Formula & Symmetry & experiment & Theory & Cell volume per atom [Å^3/atom] \\
\hline
GdBiO$_2$Br$_2$ & P4mm, No. 99 & - & r²SCAN+rVV10 & 20.4 \\
LiBa$_4$Pu$_3$O$_{12}$ & C2/m, No. 12 & - & DFT (r2SCAN) & 16.1 \\
Ca$_2$AgSi$_3$ & Fddd, No. 70 & Ca2AgSi3 (Fmmm): volume = 21.55 Å³/atom (diffraction) & DFT (r2SCAN) & 21.5 \\
RuPdIn2 intermetallic & P4/mmm, no. 123 & - & DFT (r2SCAN) & 16.9 \\